When tetragonal Th$_2$N$_2$Te [I4/mmm, tetragonal] is calculated with DFT (r2SCAN), the computed E$_g$ (direct) is 2.035 eV. When monoclinic Ti$_5$MoIr$_6$ [Pm, monoclinic] (-1.5% biaxial strain in the (010) plane) is calculated with DFT-PBEsol, the DOS within ~0.4 eV of E$_F$ is 0.734 states/eV per atom, the strain energy per atom is 8.531 meV/atom and the mean biaxial stress (tension positive) is -6.403 GPa. Measurements on unstrained BN (F-43m) find a volume of 5.91 Å³/atom (diffraction). We ran rev-vdW-DF2 on BN [P-6m2] (+2% biaxial strain in the (0001) plane) and found that its V/N is 9 A^3/atom. We ran DFT-PBEsol on monoclinic In$_3$AlN$_4$ [Pm, monoclinic] (-1.5% biaxial strain in the (100) plane) and found that its computed band gap E$_g$ is 0.3 eV. When orthorhombic HfSnS$_4$ [Imma, orthorhombic] is calculated with DFT (r2SCAN), the lattice parameter a is 7.313 Å, the b-axis length is 7.351 Å, the lattice parameter c is 10.53 Å, the D$_{calc}$ is 4.993 g/cm3 and the average distance from each atom to its closest neighbor is 2.554 Å. When MnCoNi6 [P4/mmm] is calculated with DFT (r2SCAN) (remark: doubtful: it includes the strain energy of another functional's geometry), the E$_{form}$ is -0.1 eV per atom. We ran DFT-PBEsol on hexagonal ZrWC$_2$ [P$\bar{6}$m2, hexagonal] (+1% biaxial strain in the (0001) plane) (remark: without LO-TO splitting) and found that its maximum zone-center phonon frequency (no LO-TO splitting) is 684 cm^-1. When monoclinic Ge$_7$Si$_9$ [Pm, monoclinic] (+2.4% biaxial strain in the (010) plane, other dimensions held) is calculated with Tersoff (force field), the strain energy per atom is 15.55 meV/atom and the mean biaxial stress (tension positive) is 4.662 GPa. When rhombohedral Hg$_2$SeTe [R3m, rhombohedral] is calculated with PBEsol+D3(BJ) (remark: doubtful: it includes the strain energy of another functional's geometry), the E$_{form}$ is -0.1 eV per atom. We ran DFT-PBEsol on orthorhombic PbRuO$_3$S [Amm2, orthorhombic] and found that its DOS within ~0.2 eV of E$_F$ is 0.713 states/eV per atom, its spin polarization near E$_F$ is -6.41 % and its maximum site-projected spin moment is 0.742 μB. When trigonal MgCd$_5$S$_6$ [P3m1, trigonal] is calculated with DFT-PBEsol, the V/N is 24 A^3/atom. When tetragonal InLiSe [P4/mmm, tetragonal] is calculated with MS2, the computed band gap E$_g$ is 0.0 eV. We ran DFT-PBE on TiPt2SeTe5 [P3m1] (remark: doubtful: it includes the strain energy of another functional's geometry) and found that its E$_{form}$ is -0.5 eV per atom. We ran DFT-PBEsol on Mg6O5S [P2/m] (-1.5% uniaxial strain along [010]) and found that its V/N is 11 A^3/atom. When orthorhombic Al$_3$PAs$_2$ [Imm2, orthorhombic] (+2% uniaxial strain along [010]) is calculated with DFT-PBEsol, the distance from aluminum to the furthest atom in its first coordination sphere is 2.472 Å and the avg. transverse strain ε$_T$ is -0.530 %. When cubic AuIn$_2$ [Fm$\bar{3}$m, cubic] is calculated with DFT-PBE, the DOS within ~0.2 eV of E$_F$ is 0.351 states/eV per atom and the avg. Fermi velocity v$_F$ is 11.56 10⁵ m/s. We ran optB88-vdW on tetragonal NbMoO$_5$ [I4mm, tetragonal] and found that its V/N is 19 A^3/atom. When MoSSe [P-6m2] (+3% biaxial strain in the (0001) plane, other dimensions held) is calculated with GFN1-xTB (tight binding) (remark: doubtful: it relaxed to a cell whose proportions differ from the given one's by over 8%), the strain energy per atom is 17.54 meV/atom and the mean biaxial stress (tension positive) is 4.670 GPa. When MgTe (P63mc) is measured, the volume is 33.00 Å³/atom (diffraction). When wurtzite MgTe [P6$_3$mc, hexagonal] (started as wurtzite) is calculated with DFT (LDA), the V/N is 33 A^3/atom. When unstrained BiI (C2/m) is measured, the band gap is 0.09 eV (ARPES). When β-BiI [C2/m] (+3% uniaxial strain along [100], other dimensions held) is calculated with PBE+D3(BJ), the computed E$_g$ (direct) is 0.632 eV. We ran hybrid DFT (HSE06) on ScCu2InO4 [C2/m] and found that its computed band gap E$_g$ is 2.5 eV. When Ti2CN [R-3m] (at 7.5 GPa) is calculated with DFT-PBEsol, the DOS within ~0.2 eV of E$_F$ is 0.313 states/eV per atom and the avg. Fermi velocity v$_F$ is 6.282 10⁵ m/s. When Cu3NbSe3S [R3m] is calculated with PET-OMat-S (machine-learned potential), the arithmetic mean of the Voigt and Reuss shear moduli is 22.88 GPa, the Young's modulus (Voigt–Reuss–Hill average) is 56.62 GPa, the C$_{11}$ is 66.13 GPa, the C$_{12}$ is 20.00 GPa, the C$_{13}$ is 23.30 GPa and the C$_{33}$ is 58.17 GPa. We ran DFT-PBEsol on monoclinic AgIn [C2/m, monoclinic] (-1.5% biaxial strain in the (001) plane) (remark: without LO-TO splitting) and found that its maximum zone-center phonon frequency (no LO-TO splitting) is 162 cm^-1.